First-principles data

Compound; Symmetry; Case; Theory; Remark; Result; measured
tantalum platinum telluride TaPtTe4; P2/m; -; SCAN; doubtful: it includes the strain energy of another functional's geometry; energy of formation -0.3 eV per atom; -
scandium aluminum nitride Sc2AlN3; P-3m1; -; PET-OMat-S (machine-learned potential); -; volume 11 Å³ per atom; -
C; R-3m; +1.6% biaxial strain in the (0001) plane; AM05; -; calculated band gap 0.0 eV; unstrained C (diamond, Fd-3m): band gap = 5.5 eV
Al2AsGa2P3; Amm2; [010] axis strained uniaxially by -1.2%; DFT (PBE); without LO-TO splitting; top optical phonon 428 cm⁻¹; -
Pt-Ni-Cu compound PtNiCu2; R3m; +1% biaxial strain parallel to (10-10); DFT (PBEsol); -; "lattice constant a 2.613 Å; lattice constant c 25.02 Å; density 12.71 g/cm³; mean distance to the nearest neighbour 2.523 Å; shortest distance from Cu to its first shell of neighbours 2.480 Å; longest distance from Cu to its first shell of neighbours 2.672 Å"; -
antiperovskite Fe4N; -; spins antiparallel between neighbouring (111) planes; rSCAN; -; calculated band gap 0.0 eV; -
LiSbCr4O8; Imm2; -; DFT (r2SCAN); doubtful; hole mass (harmonic mean over directions) 1.569 m_e; -
potassium bismuth hafnium oxide KBiHf2O6; Amm2; -; DFT (PBEsol); -; mean electron mass 1.07 electron masses; -
Pt-Au compound Pt3Au5; P4mm; -; EAM (force field); -; elastic constant C44 39.36 GPa; -
cubic double perovskite Ba2BiO6Y; -; lattice parameters set to Ba2YNbO6 values; HSE06@PBE; -; calculated smallest direct gap 4.197 eV; -
AsO8TaY2; Cm; -3% biaxial strain parallel to (100); PET-OMAD-S (machine-learned potential); -; "energy relative to the unstrained cell 21.05 meV/atom; mean in-plane stress, positive in tension -9.409 GPa"; -
gamma-GaSe; R3m; +2% biaxial strain parallel to (0001); optB88-vdW; -; volume 27 Å³ per atom; unstrained GaSe (P63/mmc): volume = 24.24 Å³/atom (diffraction)
lithium vanadium oxide Li7VO6; R3; -; DFT (PBEsol); -; elastic Debye temperature 708.5 K; -
TaNbO5; Pmc21; -4.5% uniaxial strain along [100]; DFT (PBE); -; hole mass (harmonic mean over directions) 1.572 m_e; -
cubic BaTiO3; Pm-3m; at 3 GPa; MACE-MPA-0 (machine-learned potential); -; bulk modulus 186 GPa; BaTiO3 (cubic perovskite, Pm-3m) at ambient pressure: bulk modulus = 200 GPa
zinc telluride ZnTe; P6422; under biaxial strain of +2.25% in the (0001) plane, other dimensions fixed; HSE06@PBE; -; calculated smallest direct gap 0.885 eV; unstrained ZnTe (zincblende, F-43m): band gap = 2.3 eV
vanadium selenide VSe2; P-3m1; lattice parameters set to SnSe2 values; PBE+D3(BJ); -; "mean distance to the nearest neighbour 2.597 Å; mean distance from the V site to its 6 nearest neighbours 2.597 Å"; -
B3InP4; P-43m; -; hybrid DFT (HSE06); -; calculated band gap 0.5 eV; -
iron cobalt silicide FeCoSi4; R-3m; -; DFT (PBE); -; density of states within about 0.2 eV of the Fermi level 0.588 states/eV per atom; -
tausonite (O3SrTi); -; [001] axis strained uniaxially by -1%; B3LYP; -; calculated band gap 3.6 eV; unstrained O3SrTi (Pm-3m): band gap = 3.2 eV (298 K)
strontium hafnium tin oxide Sr2HfSnO6; C2/m; -; DFT (PBE); -; volume 14 Å³ per atom; -
C2MoSi; P3m1; +3% biaxial strain parallel to (11-20); DFT (PBEsol); -; volume 12 Å³ per atom; -
MoSSe; P-6m2; +2% biaxial strain in the (0001) plane, other dimensions held; PBE+D3(BJ); -; "mean distance to the nearest neighbour 2.479 Å; shortest distance from Mo to its first shell of neighbours 2.430 Å; longest distance from Mo to its first shell of neighbours 2.528 Å"; -
titanium oxide TiO2; P41212; 4.5 GPa; DFT (PBE); -; "density 3.002 g/cm³; mean distance to the nearest neighbour 1.813 Å; shortest distance from Ti to another atom 1.813 Å"; TiO2 (phase not stated) at ambient pressure: density = 4.25 g/cm³ (theoretical density)